Simulation summary

Formula & Space group & System & Method & Remark & Result & observed \\
\hline
Co1 Pb1 Sn1 & P4/mbm & - & HSE & - & theoretical band gap 0.00 eV & - \\
KPF6 (potassium hexafluorophosphate) & R-3 & (11-20) surface, 14.6 Å thick film & vdW-DF-cx & - & ionization energy 8.94 eV & - \\
orthorhombic perovskite zinc metagermanate & - & Ga_Ge, 1/8 substitution & LDA & doubtful & net spin moment of the cell 0.200 μB; largest spin moment on one atom 0.008 μB & - \\
In5 P2 Sb3 & - & (010)-cut slab, approximately 9 Å thick, indexed in the ordered unit cell, with Al on the outermost In sites & HSE & - & theoretical band gap 0.00 eV & - \\
Al3 Ga2 O8 & C2/m & (1 0 0) surface, 13.5 Å thick film & r²SCAN & - & work function 7.08 eV & - \\
Al1 Ga2 N3 & C2221 & neutral H_i, supercell size: 48 atoms & r2SCAN+D3(BJ) & - & theoretical widest gap near the Fermi level 3.024 eV; theoretical gap between filled and empty levels 0.000 eV & Al1 Ga2 N3 (alloy, P63mc): band gap = 4.09 eV (film, photoluminescence peak) \\
6H hexagonal perovskite Ba3SrTa2O9 & - & neutral V_Ta, supercell size: 30 atoms & GGA-PBEsol & doubtful: the cell, or its vacuum, may be too small for this result & net spin moment of the cell 1 μB; largest spin moment on one atom 0.245 μB & - \\
Ta1 W3 & P4/mmm & Zr_Ta, 1/8 substitution & r²SCAN & - & density of states within about 0.4 eV of the Fermi level 0.407 states/eV per atom & - \\